CdMoF6 (space group R-3) by r2SCAN => a-axis length 5.221 Å, cell parameter along the c axis 14.99 Å, density ρ 4.536 g cm⁻³, ⟨d_NN⟩ 1.994 Å, shortest center-to-vertex distance in the Mo coordination polyhedron 1.960 Å, distance from molybdenum to the furthest atom in its first coordination sphere 1.960 Å
rock salt yttrium mononitride (space group Fm-3m) by revM06 => cell volume per atom 15 Å³/atom [experimental value: volume = 14.65 Å³/atom (diffraction)]